How well do first-principles methods describe cubic ZrO?

Volume
- calculated, PBEsol: 11.6 Å³/atom
- calculated, TM: 11.99 Å³/atom
- calculated, PET-OMat-S (machine-learned potential): 12.2 Å³/atom
- calculated, MS0: 12.01 Å³/atom
- calculated, HSE06: 11.74 Å³/atom
- calculated, HISS+SOC: 11.69 Å³/atom
- calculated, PBE: 12.14 Å³/atom
- calculated, LAK: 12.46 Å³/atom
- calculated, LDA: 11.36 Å³/atom
- calculated, r2SCAN+rVV10: 11.87 Å³/atom
- calculated, MS2: 11.81 Å³/atom
- calculated, r²SCAN: 11.97 Å³/atom
- calculated, MACE-MPA-0 (machine-learned potential): 12.56 Å³/atom
- calculated, revPBE: 12.32 Å³/atom
- measured: 12.33 Å³/atom (diffraction)

Lattice constant a
- calculated, PBEsol: 4.541 Å
- calculated, r²SCAN: 4.574 Å
- measured: 4.62 Å (diffraction)